Calculated properties

With r2SCAN, we obtain for OsW$_{2}$Te$_{4}$ [P-1, No. 2] an enthalpy of formation of -0.1 eV atom⁻¹.

With r2SCAN+U, we obtain for MgThV2O8 [Pc] an enthalpy of formation of -2.9 eV atom⁻¹.

Calculations on LaAsO [Cmcm, No. 63] with r2SCAN yield an enthalpy of formation of -2.5 eV atom⁻¹.

With r2SCAN, we obtain for KBa3Mn6Ga2As8 [P-3m1] an enthalpy of formation of -0.8 eV atom⁻¹.

Experiment gives TlF3 (Pnma) a formation enthalpy of -573.2 kJ/mol (298 K). Calculations on TlF$_{3}$ [R-3c, No. 167] with r2SCAN yield an enthalpy of formation of -2.0 eV atom⁻¹.

Calculations on Ca$_{7}$Si$_{2}$Bi$_{2}$ [R-3m, No. 166] with r2SCAN yield an enthalpy of formation of -0.8 eV atom⁻¹.

With HSE06, we obtain for DyBiO3 [R3c] an enthalpy of formation of -2.4 eV atom⁻¹.

Calculations on CuMg$_{3}$O$_{4}$ [P4$_{1}$22, No. 91] with r2SCAN+U+rVV10 yield an enthalpy of formation of -2.5 eV atom⁻¹.

Calculations on V$_{3}$GaB$_{8}$ [P-6m2, No. 187] with PBEsol yield an enthalpy of formation of -0.5 eV atom⁻¹.

Calculations on PbSe$_{4}$ [P2$_{1}$2$_{1}$2$_{1}$, No. 19] with r2SCAN+rVV10 yield an enthalpy of formation of -0.2 eV atom⁻¹.

Calculations on rhombohedral CsGaSi7Te12 [R3] with HSE06 yield an enthalpy of formation of -0.3 eV atom⁻¹.

With r2SCAN+rVV10, we obtain for BeFeF$_{4}$ [Cmcm, No. 63] an enthalpy of formation of -2.9 eV atom⁻¹.

Calculations on Zn7O6S [P63] with r2SCAN yield an enthalpy of formation of -1.5 eV atom⁻¹.

When AgBr (NaCl type, Fm-3m) is measured, the formation enthalpy is -100 kJ/mol. Calculations on wurtzite AgBr [P6$_{3}$mc, No. 186] with r2SCAN yield an enthalpy of formation of -0.4 eV atom⁻¹.

Calculations on CsCuPSe$_{3}$ [P2$_{1}$/c, No. 14] with r2SCAN yield an enthalpy of formation of -0.6 eV atom⁻¹.

With r2SCAN, we obtain for AgInS2 [P3m1] an enthalpy of formation of -0.5 eV atom⁻¹.

With r2SCAN, we obtain for WSi$_{12}$P$_{6}$ [R-3, No. 148] an enthalpy of formation of 0.1 eV atom⁻¹.

With r2SCAN+rVV10, we obtain for SiSF$_{8}$ [R3, No. 146] an enthalpy of formation of -2.5 eV atom⁻¹.

With r2SCAN, we obtain for Li$_{2}$WN$_{2}$ [P6$_{3}$/mmc, No. 194] an enthalpy of formation of -0.8 eV atom⁻¹.

With r2SCAN+rVV10, we obtain for ternary skutterudite Ge$_{3}$Ir$_{2}$S$_{3}$ [R-3, No. 148] an enthalpy of formation of -0.6 eV atom⁻¹.

Calculations on Mg2ZnN2 [I4/mmm] with HSEsol yield an enthalpy of formation of -0.6 eV atom⁻¹.

With r2SCAN+rVV10, we obtain for CuAgAsP$_{3}$ [P2$_{1}$/c, No. 14] an enthalpy of formation of -0.1 eV atom⁻¹.

With r2SCAN, we obtain for OsGaAl$_{2}$ [P4$_{2}$/mnm, No. 136] an enthalpy of formation of -0.4 eV atom⁻¹.

Calculations on LiGa$_{2}$ [Cmmm, No. 65] with r2SCAN yield an enthalpy of formation of -0.2 eV atom⁻¹.

Calculations on Li$_{4}$MgZr$_{15}$N$_{20}$ [I4/m, No. 87] with r2SCAN yield an enthalpy of formation of -1.8 eV atom⁻¹.

With r2SCAN, we obtain for Ca$_{2}$TiNbO$_{6}$ [R3, No. 146] an enthalpy of formation of -3.2 eV atom⁻¹.

Calculations on Sc$_{4}$Si$_{7}$ [Pmm2, No. 25] with PBEsol yield an enthalpy of formation of -0.7 eV atom⁻¹.

With r2SCAN0, we obtain for Rb$_{3}$ReO$_{5}$ [P2$_{1}$2$_{1}$2$_{1}$, No. 19] an enthalpy of formation of -1.9 eV atom⁻¹.

As measured, CaGeO3 (P-1) has a formation enthalpy of -1280 kJ/mol (298 K, thermochemical tables). With r2SCAN, we obtain for CaGeO$_{3}$ [Imma, No. 74] an enthalpy of formation of -2.5 eV atom⁻¹.

Calculations on zircon-type ScPO4 [I41/amd] with r2SCAN yield an enthalpy of formation of -3.2 eV atom⁻¹.

Calculations on Sr$_{2}$AuSi$_{3}$ [Fmmm, No. 69] with r2SCAN yield an enthalpy of formation of -0.7 eV atom⁻¹.

With r2SCAN, we obtain for Ti4ON4 [I4/m] an enthalpy of formation of -2.1 eV atom⁻¹.